DFT results

* willemite-II Si3N4 in I-43d, -3% uniaxial strain along [001]: GGA-PBE cell volume per atom 9.7 Å³/atom [experiment: unstrained Si3N4 (P63/m): volume = 10.39 Å³/atom (150 K, diffraction)]
* ordered ScAl0.5Ga0.5P2 in P4/mmm, tetragonal: PET-MAD-S 1.6 (machine-learned potential) cell volume per atom 18.1 Å³/atom
* Ce2RuAlO6 in P4/mmm, tetragonal: GGA-PBEsol spin polarization near the Fermi level 82.35 %, largest local spin magnetic moment μ_spin 0.821 Bohr magnetons
* HfZr3S8 in I-42m: LDA average electron effective mass 0.19 m0
* ordered Hf0.5Ti0.5O2 in Pmmm, orthorhombic: r²SCAN (remark: doubtful) average electron effective mass 1.05 m0
* Ba2SnTiO6 in P4/mmm, tetragonal, (001) plane strained biaxially by +3%: LDA calculated direct band gap 2.142 eV
* GeSiO4 in Cmmm, -2.4% uniaxial strain along [100]: GGA-PBEsol ΔE vs. the undeformed cell 8.033 meV per atom, uniaxial stress (+ tensile, − compressive) -12.77 GPa
* Ge3Si3N8 in Pm, +2% uniaxial strain along [001]: GGA-PBE calculated direct band gap 2.996 eV
* MnRuCo2Pt2Ni2 in P4/mmm, tetragonal: GGA-PBE calculated band gap E_g 0.00 eV
* LaYAl2O6 in R32, rhombohedral: GGA-PBE (remark: doubtful: it includes the strain energy of another functional's geometry) ΔH_f -3.23 eV atom⁻¹
* ordered BaZr0.5Ti0.5O3 in P4/mmm, tetragonal: LDA cell volume per atom 13.4 Å³/atom
* Ca2PbO4 in Pbam: GGA-PBEsol cell volume per atom 13.7 Å³/atom [experiment: volume = 13.73 Å³/atom (diffraction)]
* NbW3Si8 in Cmmm, orthorhombic, -1% [010] uniaxial strain: MACE-MPA-0 (machine-learned potential) ΔE vs. the undeformed cell 2.477 meV per atom, uniaxial stress (+ tensile, − compressive) -5.797 GPa
* MnPbS2 in C2/m: GGA-PBE ΔH_f -0.49 eV atom⁻¹
* LaCo4B4 in P42/n, tetragonal: GGA-PBE largest local spin magnetic moment μ_spin 0.000 Bohr magnetons
* ordered Zr0.5Ti0.5Si0.5Ge0.5 in Pm, monoclinic, pressure: 3 GPa: GGA-PBE D(E) averaged from about 0.2 eV below to about 0.2 eV above E_F 0.263 states/eV per atom